formula & space group & system & expt. & method & remark & result \\
\hline
intermetallic LaRhSn$_{3}$ (100) surface & I4mm, tetragonal & d$_{slab}$ = 4.7 Å & - & HISS+SOC & doubtful & density of states within about 0.2 eV of the Fermi level 0.643 states/eV per atom \\
tau-manganese aluminum & - & substitutional iridium impurity at the manganese site, sublattice concentration 1/16 & - & GGA-PBEsol & - & density of states within about 0.4 eV of the Fermi level 0.606 states/eV per atom; spin polarisation near the Fermi level -43.35 %; net spin moment of the cell 33.77 μB; largest spin moment on one atom 2.357 μB \\
In7P3As4 & R3 & Ge substituting for As (site 2 of 2), 1 in 8 & - & r²SCAN & doubtful & substitution energy 1.54 eV \\
Nb2MoZn & P4/mmm & Ti substituting for Nb, 1 in 16 & - & r²SCAN & - & density of states within about 0.4 eV of the Fermi level 0.533 states/eV per atom \\
intermetallic Mn$_{2}$Au$_{9}$Ag & P4/mmm, tetragonal & substitutional indium impurity at the gold site (site 4 of 4), sublattice concentration 1/18 & - & GGA-PBEsol & not the ground state & density of states within about 0.4 eV of the Fermi level 0.461 states/eV per atom; spin polarisation near the Fermi level -38.53 %; net spin moment of the cell 17.35 μB; largest spin moment on one atom 4.179 μB \\
ZrO2 & Pca21 & Ti substituting for Zr, 1 in 16 & ZrO2 (phase not stated): band gap = 5.8 eV (gate oxide) & DD-r²SCANH & - & calculated widest gap near the Fermi level 5.446 eV; calculated gap between filled and empty levels 5.446 eV \\
SrCa8Pd6 & R-3 & (11-20) surface, 8.6 Å film & - & PET-OMat-S (machine-learned potential) & - & surface energy 0.64 J/m² \\
CaBiO$_{2}$I (100) surface & I4mm, tetragonal & d$_{slab}$ = 9.9 Å & - & r²SCAN & - & surface energy 0.78 J/m² \\
rhombohedral chromic chloride & R$\bar{3}$, rhombohedral & - & ordered moment = 2.86 μB (for Cr, at 5.5 K, by neutron diffraction, on a single crystal) & vdW-DF-cx & - & largest spin moment on one atom 2.950 μB \\
intermetallic Hf$_{2}$TiNi & P4/mmm, tetragonal & substitutional niobium impurity at the hafnium site, sublattice concentration 1/16 & - & PBEsol+DMFT & - & largest lasting moment of a d shell in the paramagnet 0.199 μB; largest instantaneous moment of a d shell 1.780 μB \\
Ca$_{2}$Ti$_{3}$PbO$_{10}$ (calcium titanium lead oxide) & P$\bar{1}$, triclinic & - & - & GGA-PBEsol & - & mean electron mass 1.03 electron masses \\
rhenium(VI) oxide & P6/mmm, hexagonal & - & ReO3 (Pm-3m): volume = 13.02 Å³/atom (diffraction) & r²SCAN & - & volume 10.3 Å³ per atom \\
cubic perovskite SrFeO3 & Pm-3m & Sc substituting for Fe, 1 in 7 & - & r²SCAN & doubtful & spin polarisation near the Fermi level 39.29 % \\
Ba3Au4Cu2 & C2/m & (110) surface, 8.5 Å film & - & r²SCAN+SOC & - & work function 2.75 eV \\
Ti$_{2}$As (titanium arsenide) & Pnma, orthorhombic & (001)-oriented surface, d$_{slab}$ = 16.3 Å & - & optB88-vdW & doubtful: it includes the strain energy of another functional's geometry & surface energy 1.89 J/m² \\
In$_{6}$P$_{5}$As & Pm, monoclinic & neutral antisite arsenic on the phosphorus sublattice (site 3 of 5), 24-atom host supercell & - & r²SCAN & - & mean outward shift of the defect site's first shell of neighbours 0.051 Å; largest shift of a host atom 0.061 Å \\